- h-BN-type MgO: LDA calculated minimum direct band gap 3.517 eV [lab value: MgO (Fm-3m): band gap = 7.6 eV]
- HfGeO4 in I41/amd: GGA-PBEsol elastic modulus C33 463.9 GPa, elastic modulus C44 92.22 GPa, ω_max(Γ) of the simulation cell 896.9 cm⁻¹, Poisson's ratio (Voigt–Reuss–Hill average) 0.315, longitudinal sound velocity vl (polycrystalline) 6.686 km s⁻¹, transverse wave speed cT in a polycrystalline solid 3.475 km s⁻¹
- Ga7As6Sb in I-4m2, tetragonal: HSE06 calculated minimum direct band gap 1.034 eV
- hexagonal BaBr2, under uniaxial strain of +3% in the [1-100] direction, other dimensions fixed: LDA E(ε) − E(0) 4.630 meV atom⁻¹, applied uniaxial stress (σ > 0 for tension) 1.561 GPa
- ZrTl2Cl4I2 in C2/m, monoclinic: r²SCAN electron effective mass 1.75 m₀
- AlAg2 in Cmmm, orthorhombic: EAM (force field) (remark: doubtful: it relaxed to a cell whose proportions differ from the given one's by over 8%) average volume per atom 16.8 Å^3/atom
- CaV2O5 in Pmmn: GGA-PBEsol (remark: without LO-TO splitting) highest phonon wavenumber at q = 0 (without LO–TO splitting) 915 cm⁻¹ [lab value: highest zone-centre phonon = 956 cm⁻¹ (unpolarized infrared reflectivity)]
- Nb6C3N2 in C2/m, monoclinic: vdW-DF2 E_form -0.74 eV per atom
- 27R-SiC, uniaxial [1-100] strain of -3%: MEAM (force field) average volume per atom 10.2 Å^3/atom [lab value: unstrained SiC (27-layer polytype, R3m): volume = 10.34 Å³/atom (diffraction)]
- orthorhombic LaYO3 in Pnma, +2.4% biaxial strain in the (001) plane: r²SCAN softest optical mode frequency at q = 0 (negative if unstable) 77.91 cm⁻¹, ε∞ (isotropic average) 4.231, polarization-averaged long-wavelength refractive index 2.057
- MgCaSrPAs in Cmc21, orthorhombic, 1 GPa: LDA average volume per atom 23.9 Å^3/atom
- Al4Ni in R-3m, rhombohedral: HSE06 density of states within about 0.2 eV of the Fermi energy 0.293 states/eV per atom
- SnHgCdGeAs4 in I-4, tetragonal: HSEsol calculated bandgap 0.00 eV
- CsSr2SbO in P4/mmm: HSE06 average volume per atom 30.5 Å^3/atom
- Nb2HfZrN4 in P3m1, trigonal: HSE06 density of states within about 0.2 eV of the Fermi energy 0.152 states/eV per atom
- Ta3Nb in Immm, orthorhombic, 8 GPa: rSCAN density of states within about 0.2 eV of the Fermi energy 1.245 states/eV per atom, mean Fermi velocity ⟨vF⟩ 4.767 10⁵ m/s
- Al2Mg2S3Te2 in P-3m1, trigonal: PBEsol+D3 calculated minimum direct band gap 2.854 eV
- Al3GaBP5 in R3m, rhombohedral, (0001) biaxial strain, ε = +2%: r²SCAN (remark: doubtful) static relative permittivity 10.7
- RhCoF6 in R-3, rhombohedral: LDA total magnetic moment per atom 0.49 μB/atom
- AgCoSe2 in I-42d: BEEF-vdW calculated bandgap 0.00 eV
- H2SeCl in P1, at 8 GPa: r2SCAN0 calculated bandgap 4.03 eV
- CdBeSi2As4 in I-4, tetragonal, uniaxial [001] strain of -1.5%: WC average volume per atom 21.1 Å^3/atom
- gamma-InSe: LDA average volume per atom 28.2 Å^3/atom
- Pd8Co in I4/mmm, tetragonal: GGA-PBEsol (remark: without LO-TO splitting) highest phonon wavenumber at q = 0 (without LO–TO splitting) 216 cm⁻¹